Simulation summary

cubic HfSn₅N₈ [F4̄3m] by HSE06@PBE -> theoretical VBM–CBM gap 1.88 eV
hexagonal Na₆SbBi [P6̄m2] by DFT-PBEsol -> theoretical VBM–CBM gap 0.00 eV
Sn2PbSi5 [Cmm2], on the lattice of Sn2GeSi5 by TPSS -> theoretical VBM–CBM gap 0.00 eV
monoclinic ZrO₂ by hybrid DFT (HSE06) -> theoretical VBM–CBM gap 5.19 eV [experiment: band gap 5.5 eV]
hexagonal NbSiC₂ [P6₃mc] by SCAN -> theoretical VBM–CBM gap 0.00 eV
monoclinic RbTaO₃, uniaxial strain ∥ [010]: +3.6% by HSE06@PBE -> theoretical VBM–CBM gap 5.26 eV
trigonal VSnS₂Se₂ [P3m1], (0001)-plane biaxial strain: +0.8% by rev-vdW-DF2 -> theoretical VBM–CBM gap 0.00 eV
monoclinic NbMoPt₄Si₆ [Pm], uniaxial strain ∥ [010]: -1% by DFT-PBE -> theoretical VBM–CBM gap 0.00 eV
ZnO by HSE03 -> theoretical VBM–CBM gap 2.25 eV [experiment: band gap 3.2 eV (bulk)]
sphalerite (ZnS) by DFT-PBEsol -> theoretical VBM–CBM gap 2.09 eV [experiment: band gap 3.7 eV (zincblende, 300 K)]
rhombohedral GeGa₂Te₄ [R3̄m] by hybrid DFT (HSE06) -> theoretical VBM–CBM gap 0.00 eV
tetragonal SnHfO₂S [P4/mmm] by DFT (r2SCAN) -> theoretical VBM–CBM gap 0.92 eV
hexagonal Sc₂GaAlO₆ [P6̄m2] by GW (G0W0@PBE) -> theoretical VBM–CBM gap 5.15 eV
orthorhombic Ga₃AlP₄ [Amm2], under an applied pressure of 3 GPa by PBE+D3 -> theoretical VBM–CBM gap 1.58 eV
CuAu-ordered GaAlN₂ [P4̄m2] by AM05 -> theoretical VBM–CBM gap 2.88 eV
monoclinic Na₃Bi₂ [C2/c], uniaxial strain ∥ [100]: +2.4% by DFT-PBE -> theoretical VBM–CBM gap 0.00 eV